First-principles data

[RPBE] In2Te5 [I4/m]: volume = 41.5 Å³ per atom; vs experiment: In2Te5 (C2/c): volume = 35.19 Å³/atom (diffraction)
[r2SCAN] Be3ZnS2Te2 [R3m]: volume = 19.8 Å³ per atom
[PBE] MnAg [Pm-3m] (remark: not the ground state): volume = 16.7 Å³ per atom
[MACE-MPA-0 (machine-learned potential)] Na3MnCPO7 [P21/m], uniaxial strain ε = -1% along [001]: volume = 12.5 Å³ per atom; vs experiment: unstrained Na3MnCPO7 (P21/m): volume = 12.01 Å³/atom (300 K, diffraction)
[r2SCAN] ordered Sn0.3125Ge0.0625Si0.625 [P2], biaxially strained by -1% in the (100) plane: volume = 24.1 Å³ per atom
[PBEsol] BaSrTi2O6 [P4/mmm]: volume = 12.2 Å³ per atom
[PBE] tetragonal BaTiO3 [P4mm]: volume = 13.5 Å³ per atom; vs experiment: volume = 12.85 Å³/atom (diffraction)
[PET-OMAD-S+D3(BJ) (machine-learned potential)] KLaTi2O6 [Amm2]: volume = 11.7 Å³ per atom